{"compound": "monoclinic SnWO₅", "space_group": "No. 8", "method": "LDA", "theoretical E_g [eV]": 2.00}
{"compound": "lonsdaleite (C)", "space_group": "P63/mmc", "system": "-0.8% biaxial strain in the (0001) plane", "method": "PBE0@PBE", "theoretical E_g [eV]": 4.99, "experiment": "unstrained C (phase not stated): band gap 5.4 eV"}
{"compound": "monoclinic IrPt₂PdSi₄", "space_group": "No. 6", "system": "-1.5% uniaxial strain along [001]", "method": "PBE", "theoretical E_g [eV]": 0.00}
{"compound": "tetragonal ordered Ge₀.₅Si₀.₅S₂", "space_group": "No. 82", "method": "PBE", "theoretical E_g [eV]": 2.32}
{"compound": "trigonal HfTiSn₃S₅Se₅", "space_group": "No. 156", "system": "-0.75% biaxial strain in the (0001) plane", "method": "PBE0", "theoretical E_g [eV]": 1.38}
{"compound": "rhombohedral WSSe", "space_group": "No. 160", "method": "GW (G0W0 from PBE)", "theoretical E_g [eV]": 1.23, "experiment": "WSSe (R3m): optical gap 1.77 eV (film, 1 layer, 295 K, micro-photoluminescence peak)"}
{"compound": "monoclinic Hf₂TiS₃Se₃", "space_group": "No. 8", "system": "+1.5% biaxial strain in the (001) plane", "method": "r²SCAN+D3(BJ)", "theoretical E_g [eV]": 0.44}
{"compound": "hexagonal W₂MoReS₈", "space_group": "No. 187", "system": "+1.5% shear strain between [1-100] and [0001]", "method": "vdW-DF-C09", "theoretical E_g [eV]": 0.00}
{"compound": "Ga3AlO6", "space_group": "Cm", "system": "+2% biaxial strain in the (001) plane", "method": "PBE", "theoretical E_g [eV]": 2.19, "experiment": "Al0.5Ga1.5O3 (alloy, monoclinic beta, C2/m): band gap 5.15 eV (film, XPS energy loss onset)"}
{"compound": "Fe3Ni3Se8", "space_group": "C2/m", "system": "-1.5% biaxial strain in the (001) plane", "method": "LDA", "theoretical E_g [eV]": 0.00}
{"compound": "monoclinic Al₂S₃", "space_group": "No. 9", "method": "r²SCAN+rVV10", "theoretical E_g [eV]": 3.37, "experiment": "Al2S3 (P61): band gap 4.1 eV"}
{"compound": "trigonal ordered In₀.₈₇₅Al₀.₁₂₅P₀.₃₇₅Sb₀.₆₂₅", "space_group": "No. 156", "system": "+2.4% biaxial strain in the (0001) plane, other dimensions held", "method": "HSEsol", "theoretical E_g [eV]": 0.00}
{"compound": "tetragonal Ga₃P₂Sb", "space_group": "No. 119", "system": "on the lattice of Ga3As2Sb", "method": "HSEsol", "theoretical E_g [eV]": 0.88, "experiment": "Ga3P2Sb (alloy, F-43m): band gap 1.65 eV (film)"}
{"compound": "tetragonal BaPbZr₂O₆", "space_group": "No. 123", "method": "PBE", "theoretical E_g [eV]": 3.37}
{"compound": "hexagonal ordered InGa₀.₅Al₀.₅O₃", "space_group": "No. 187", "method": "HSE06@PBE", "theoretical E_g [eV]": 3.20}
{"compound": "Au3Sn", "space_group": "Pm-3m", "method": "WC", "theoretical E_g [eV]": 0.00}
{"compound": "HfSn3O8", "space_group": "P-42m", "method": "GW (G0W0 from PBE)", "theoretical E_g [eV]": 2.89}
{"compound": "tetragonal SiO₂", "space_group": "No. 141", "method": "BLYP+D4", "theoretical E_g [eV]": 6.20, "experiment": "SiO2 (phase not stated): band gap 9.0 eV (300 K)"}
{"compound": "cotunnite (PbCl₂)", "system": "-1.6% uniaxial strain along [100]", "method": "HSE06@PBE", "theoretical E_g [eV]": 4.72, "experiment": "PbCl2 (Pnma): band gap 4.86 eV (probably a direct gap, at an unstated temperature, from optical spectra, on microcrystals embedded in NaCl)"}
{"compound": "tetragonal LaYAl₂O₆", "space_group": "No. 121", "system": "+1.6% uniaxial strain along [100], other dimensions held", "method": "PBEsol", "theoretical E_g [eV]": 3.62}
{"compound": "InBiSb₄Se₆Te₃", "system": "2D sheet, +2.4% biaxial strain in its plane", "method": "PBE", "theoretical E_g [eV]": 0.68}
{"compound": "monoclinic ordered W₀.₅Mo₀.₅O₃", "space_group": "No. 11", "system": "+3% biaxial strain in the (001) plane", "method": "HSE06@PBE", "theoretical E_g [eV]": 1.72}
{"compound": "ordered ZnSe₀.₇₅Te₀.₂₅", "system": "2D sheet", "method": "HSE06", "theoretical E_g [eV]": 2.72}
{"compound": "zinc-blende AlP", "system": "+3.6% uniaxial strain along [110]", "method": "r²SCAN", "theoretical E_g [eV]": 1.65, "experiment": "unstrained AlP (F-43m): band gap 2.45 eV (300 K, indirect absorption edge)"}